formula; space group; case; lab value; functional; remark; result
trigonal InFe2GaO6; P-3m1; spins ferromagnetic; -; PBE+U; -; largest spin moment on one atom 4.196 μB
MnPS3; -; 2D sheet; -; GGA-PBE; not the ground state; largest spin moment on one atom 4.417 μB
CsTiBr3; P63/mmc; +2% biaxial strain in the (0001) plane; -; GGA-PBEsol; doubtful: the k-mesh, or the interpolation on it, may be too coarse; largest spin moment on one atom 1.048 μB
monoclinic MnI2; C2/m; -1.6% uniaxial strain along [010]; unstrained MnI2 (trigonal, P-3m1): ordered moment 4.6 μB (for Mn, 1.3 K); SCAN; -; largest spin moment on one atom 4.447 μB
Ge2V2Te5; P-3m1; P-3m1 order with 0% unlike pairs; -; r2SCAN+rVV10; -; largest spin moment on one atom 2.621 μB
ScLaBiFeO6; R3; -; -; PBE0; not the ground state; largest spin moment on one atom 3.981 μB
trigonal KMgNiO6I; P312; +3.6% biaxial strain in the (0001) plane, other dimensions held; -; HSEsol; -; largest spin moment on one atom 1.712 μB
orthorhombic Sr8V4O17; Imm2; -; -; r²SCAN; -; largest spin moment on one atom 1.660 μB
orthorhombic CoZnSnO4; Imma; -; -; PBE+U; -; largest spin moment on one atom 2.710 μB
Sr2NiTeO6; I4/m; +1% uniaxial strain along [001]; -; r2SCAN+rVV10; not the ground state; largest spin moment on one atom 1.671 μB
rhodochrosite (MnCO3); R-3c; -; ordered moment 5 μB (calcite, for Mn); PBE+U; -; largest spin moment on one atom 4.616 μB
orthorhombic BaSrNi4; Pnma; -; -; GGA-PBE; -; largest spin moment on one atom 0.000 μB
trigonal MnBSbO5; P3_121; -; -; r²SCAN; -; largest spin moment on one atom 4.580 μB
rhombohedral AgCrTe2; R3m; -; -; HSE; -; largest spin moment on one atom 3.319 μB
BiFeO3; P4mm; +2% biaxial strain in the (001) plane; BiFeO3 (R3c): ordered moment 3.9 μB (for Fe, give or take 0.2, including the spin that spreads onto neighbouring oxygen, at 5 K, by inelastic neutron scattering, on a single crystal); rev-vdW-DF2; -; "largest spin moment on one atom 3.674 μB; energy relative to the unstrained cell 6.005 meV/atom; mean in-plane stress, positive in tension 3.651 GPa"
hexagonal Y3TiO6; P-62m; +2% biaxial strain in the (0001) plane; -; HSE03; -; largest spin moment on one atom 0.715 μB